Calculated properties

With PBEsol, Reuss's bound at 300 K, we obtain for tetragonal CaGeN₂ [I4̄2d] a bulk modulus in the Reuss approximation at 300 K calculated with the PBEsol functional of 100.4 GPa.
With r2SCAN, we obtain for monoclinic RhP₂O₇ [P2₁] a calculated density of 3.64 g/cm3 and an energy of cohesion of 5.03 eV/atom.
With r2SCAN, we obtain for the (114) face of tetragonal Ti₅Al₃ [I4/mmm] a surface formation energy of 1.9 J/m^2.
Calculations on Li2HfN2 [P-3m1] with r2SCAN yield an elastic shear modulus of 128.7 GPa and an elastic modulus (E) of 298 GPa.
With r2SCAN, we obtain for tetragonal KCuF₄ [I4/mcm] a volume of 14 Å3/atom.
Calculations on olivine FePO4 [Pnma] with r²SCAN+U yield a volume of 11 Å3/atom. In experiments on FePO4 (Pnma), the volume is 11.32 Å³/atom (diffraction).
Calculations on monoclinic Sm₂MnFeO₆ [P2₁/c] with a study of an altermagnet's splitting in HSE06 (with r²SCAN+U's k-mesh correction) (remark: from a coarse k-mesh) yield a HSE06 mean altermagnetic band splitting of 0.126 eV.
With PBE, we obtain for hexagonal TbPdTl [P6̄2m] (remark: 4f moments left out) a net spin moment of 0.0 μB per atom.
With r²SCANh, we obtain for tetragonal KLiMg₂P₂ [P4/nmm] a computed minimum direct band gap of 2.72 eV and a calculated density of 2.01 g/cm3.
With r2SCAN, we obtain for UO3 [P6322] a net spin moment of 0.0 μB per atom.
With r²SCAN+U, we obtain for orthorhombic ZnCoO₂ [Pmc2₁] an energy difference ΔE = E(AFM) − E(FM) with both states in the same structure of -30.1 meV per magnetic atom, a shift in FM stabilisation energy relative to antiparallel order for each 1% of volume expansion of 1.39 meV per magnetic atom, a volume expansion with ferromagnetically aligned spins relative to antiferromagnetically aligned spins of 0.31 %, a FM/AFM ratio of local magnetic moment magnitudes of 1.02, a proportion of the energy gain from antiparallel spin ordering removed by expanding the cell volume by 1% of 4.6 % and an energy difference E_FM − E_AFM at the same geometry of 30 meV per magnetic atom.
With DD-RSH-CAM, we obtain for hexagonal ScHS [P6₃/mmc] a computed difference between the lowest direct and fundamental band gaps (E_dir − E_g) in DD-RSH-CAM of 0.00 eV.
Calculations on monoclinic TlCuTiF₇ [P2₁] with r²SCAN+U yield a net spin moment of 0.0 μB per atom.
Calculations on rhombohedral LaEuZr₂N₄ [R3̄m] with r2SCAN yield a bulk modulus B_0 of 182 GPa.
With HSE06, we obtain for RbK3Pt2Te4 [Pmmn] a computed minimum direct band gap of 2.20 eV.
With r²SCAN+rVV10, we obtain for monoclinic Cu₂GaTe₃ [Cc] a net spin moment of 0.0 μB per atom.
With r²SCAN+U, we obtain for Mn3O5 [P2/c] a calculated density of 5.00 g/cm3.
Calculations on cubic NaBH₄ [F4̄3m] with r2SCAN yield a calculated density of 1.03 g/cm3, an energy above the lowest-energy combination of other phases of 27 meV atom⁻¹ and an energy of cohesion of 3.12 eV/atom. Measurements on NaBH4 (Fm-3m) find a density of 1.07 g/cm³.
Calculations on monoclinic AgSeO₄ [C2/c] with r2SCAN yield a largest atom-resolved magnetic moment of 0.43 Bohr magnetons, a saturation magnetization of 0.00 T and an E(lowest non-FM order) − E(FM) of -52.9 meV per magnetic atom.
With r2SCAN, we obtain for orthorhombic Rb₅Au₄S₈Cl [Pmmm] an enthalpy of formation of -0.8 eV/atom.
Calculations on Cs2AgMoCl6 [Fm-3m] with r²SCAN+U+rVV10 yield a calculated density of 4.11 g/cm3 and an energy above the lowest-energy combination of other phases of -21 meV atom⁻¹.
Calculations on rhombohedral CaRhF₆ [R3̄] with r2SCAN (remark: the magnetic order is undecided) yield a net spin moment of 0.1 μB per atom.
Calculations on trigonal ArCr₂CF₂ [P3̄m1] with r²SCAN+rVV10 yield a largest atom-resolved magnetic moment of 2.48 Bohr magnetons, a saturation magnetization of 0.00 T and an E(lowest non-FM order) − E(FM) of -312 meV per magnetic atom.
Calculations on YAgSi [P-62m] with r2SCAN yield a net spin moment of 0.0 μB per atom.